DFT results

| compound | space group | case | theory | remark | result | experiment |
|---|---|---|---|---|---|---|
| Mo4W2Si3 | C2 | - | TPSS | doubtful: it includes the strain energy of another functional's geometry | energy of mixing from W2Si and Mo2Si in the P-31m structure -6.221 meV/atom | - |
| Hf<sub>4</sub>NbZn<sub>5</sub> | No. 123 | - | PBEsol | - | energy of formation -0.15 eV per atom | - |
| Mg<sub>2</sub>Cd<sub>2</sub>ZnS<sub>3</sub>Se<sub>2</sub> | No. 8 | - | LDA | doubtful: it includes the strain energy of another functional's geometry | energy of formation -0.92 eV per atom | - |
| Sr2AuSb | Fm-3m | (110) surface, 8.2 Å film | r2SCAN | - | ionization potential 3.23 eV | - |
| SrNiGe2 | Cmcm | (001) surface, 6.3 Å film | N12 | - | density of states within about 0.2 eV of the Fermi level 0.730 states/eV per atom | - |
| Sn4GeSSe9 | P1 | neutral Se interstitial, 30-atom cell, from the pure elements | vdW-DF-C09 | doubtful: it includes the strain energy of another functional's geometry | defect formation energy 0.98 eV | - |
| Cu<sub>3</sub>NiV<sub>4</sub>O<sub>14</sub> | No. 1 | - | PBEsol | doubtful: the cell isn't fully relaxed | energy of formation -1.71 eV per atom | - |
| La2ScAlO6 | P21/c | Ca substituting for Sc, 1 in 4 | PBEsol | - | calculated widest gap near the Fermi level 4.271 eV; calculated gap between filled and empty levels 0.000 eV | - |
| thortveitite-type Sc<sub>2</sub>Ge<sub>2</sub>O<sub>7</sub> | No. 12 | chromium on the germanium site, 1 in every 6 substituted | r²SCAN+rVV10 | - | net spin moment of the cell 2 μB; largest spin moment on one atom 1.624 μB | - |
| RhYF6 | R-3 | neutral F vacancy (VF), 32-atom supercell | r2SCAN | - | calculated widest gap near the Fermi level 1.436 eV; calculated gap between filled and empty levels 1.436 eV | - |
| LaRuPd<sub>2</sub>Al<sub>4</sub> | No. 166 | neutral nitrogen interstitial defect, 32-atom supercell, referenced to the pure elements | r2SCAN | - | defect formation energy -1.59 eV | - |
| HfTi<sub>2</sub>O | No. 65 | - | SevenNet-l3i5 (machine-learned potential) | - | lowest optical phonon at the zone centre (negative if imaginary) 131.4 cm⁻¹ | - |
| LaMn<sub>3</sub>Ge<sub>2</sub> | No. 194 | - | PET-OMat-S (machine-learned potential) | - | volume 17.5 Å³ per atom | - |
| Ti<sub>2</sub>RuRh | No. 225 | neutral ruthenium vacancy, 32-atom supercell, referenced to the pure elements | r2SCAN | - | defect formation energy 1.90 eV | - |
| SrSnO3 | P21/m | H substituting for O (site 2 of 3), 1 in 18 | DD-r²SCANH | doubtful | calculated widest gap near the Fermi level 2.759 eV | undoped SrSnO3 (Pnma): band gap 3.9 eV (powder, 295 K, UV-Vis-NIR reflectance) |
| Zr<sub>2</sub>Co<sub>3</sub>Si<sub>4</sub> | No. 64 | (110) surface, 9.6-Å-thick slab | HSE12 | doubtful: it includes the strain energy of another functional's geometry | surface energy 2.52 J/m² | - |